- CdI2-type Cl$_2$V (No. 164): r2SCAN+U+rVV10 (remark: in its own antiferromagnetic order) net magnetic moment μ 0.0 μB/atom
- clinopyroxene CrGe$_2$LiO$_6$ (No. 14): SCAN net magnetic moment μ 0.3 μB/atom
- hexagonal Ce$_3$Ga$_3$Ge$_2$O$_{10}$S$_3$ (No. 190): RPBE net magnetic moment μ 0.1 μB/atom
- A15 IrTi$_3$: vdW-DF2 net magnetic moment μ 0.0 μB/atom
- manganosite (MnO): r2SCAN0 (remark: in its own antiferromagnetic order) net magnetic moment μ 0.0 μB/atom
- Co2FeGa (Fm-3m): r2SCAN+D3 net magnetic moment μ 1.3 μB/atom; vs experiment: saturation moment per atom 1.26 μB
- magnetite (Fe$_3$O$_4$) (No. 227): AM05 net magnetic moment μ 0.6 μB/atom; vs experiment: saturation moment per atom 0.586 μB (inverse spinel, low temperature)
- corundum-type O$_3$V$_2$: HSE06+D3 (remark: in its own antiferromagnetic order) net magnetic moment μ 0.0 μB/atom